r2SCAN+rVV10 gives spinel Lu₂CdSe₄ (remark: without LO-TO splitting) an ω_max(Γ) of 215 1/cm.

r²SCAN predicts that AgAuF2 (R-3m) (remark: has imaginary modes; without LO-TO splitting) has an ω_max(Γ) of 446 1/cm.

r2SCAN+U gives K2FeP2O7 (P-421m) (remark: without LO-TO splitting) an ω_max(Γ) of 1185 1/cm.

r2SCAN+rVV10 gives Cr2ZrO8 (P-3m1) (remark: has imaginary modes; without LO-TO splitting) an ω_max(Γ) of 1057 1/cm.

r2SCAN+U gives inverse spinel cobalt gallate (Imma) (remark: without LO-TO splitting) an ω_max(Γ) of 714 1/cm.

In experiments on Cs2NaBiCl6 (Fm-3m), the highest zone-centre phonon is 286 cm⁻¹ (film, Raman). r2SCAN+rVV10 predicts that cesium sodium bismuth chloride (Fm3̄m) (remark: has imaginary modes; without LO-TO splitting) has an ω_max(Γ) of 288 1/cm.

r2SCAN+rVV10 predicts that silicon monotelluride (Cm) (remark: without LO-TO splitting) has an ω_max(Γ) of 488 1/cm.

r²SCAN gives AgIn(SeO4)2 (R-3) (remark: has imaginary modes; without LO-TO splitting) an ω_max(Γ) of 952 1/cm.